Simulation summary

Calculations on WMoSe<sub>2</sub>Te<sub>2</sub> (space group P3m1) with DFT-r2SCAN (remark: doubtful: it includes the strain energy of another functional's geometry) yield a formation energy of -0.4 eV atom⁻¹.
Calculations on TiNbN<sub>2</sub> (space group P4/mmm) (+2.4% equibiaxial strain in (110), other strain components zero) with DFT (LDA) (remark: doubtful) yield a mean Fermi speed of 7.270 10⁵ m/s.
Calculations on PbSnAs<sub>2</sub> (space group I-42d) with DFT-PBE (remark: doubtful) yield an electronic density of states near the Fermi level (within about 0.2 eV) of 0.152 states/eV per atom.
Calculations on Ga<sub>2</sub>AlN<sub>3</sub> (space group C2/c) (at the lattice parameters of Sc<sub>2</sub>AlN<sub>3</sub>) with DFT (LDA) yield a computed energy band gap of 0.3 eV. Experimentally, Ga2AlN3 (alloy, P63mc) has a band gap of 4.09 eV (film, photoluminescence peak).
With PBE0, we obtain for CaTiO<sub>3</sub> (space group Pm-3m) (at the lattice parameters of CaZrO<sub>3</sub>) a computed energy band gap of 3.5 eV. Measurements on unstrained CaTiO3 (perovskite, Pnma) find a band gap of 3.5 eV (approximate).
Calculations on NbSi2C3 (space group P3m1) with DFT-PBE yield an atomic volume of 12 Å³/atom.
With DFT-PBE, we obtain for rock-salt NaBr (space group Fm-3m) (under uniaxial strain of +3% in the [001] direction) a strain energy per atom of 1.943 meV/atom and a uniaxial stress σ (positive in tension) of 0.892 GPa.
Calculations on InGaAl2O6 (space group Cm) with MACE-MPA-0 (machine-learned potential) yield a polycrystalline shear modulus in the Voigt-Reuss-Hill approximation of 69.61 GPa, an E<sub>Hill</sub> of 181.2 GPa, a ν<sub>VRH</sub> of 0.301, an aggregate compressional wave velocity V<sub>P</sub> of 7.053 km/s, an isotropic aggregate V<sub>S</sub> of 3.760 km/s and a Debye characteristic temperature from elastic data of 557.6 K.
Calculations on TiBiRu<sub>2</sub>O<sub>6</sub> (space group R3) (+1% (11-20) biaxial strain) with DFT-PBEsol yield a net magnetic moment μ of 0.1 Bohr magnetons per atom.
With rigid-ion Morse (force field), we obtain for ScZnAlO<sub>4</sub> (space group R3m) (-1.2% (0001) biaxial strain) an atomic volume of 11 Å³/atom.
Calculations on MgCdNF (space group P3m1) (at a pressure of 6 GPa) with MACE-MPA-0 (machine-learned potential) yield a softest optical mode frequency at q = 0 (negative if unstable) of 64.37 1/cm.
Calculations on rhombohedral Sb (under uniaxial strain of +0.75% in the [0001] direction) with PBE+SOC (remark: doubtful: the k-mesh, or the interpolation on it, may be too coarse) yield an electronic density of states near the Fermi level (within about 0.2 eV) of 0.064 states/eV per atom.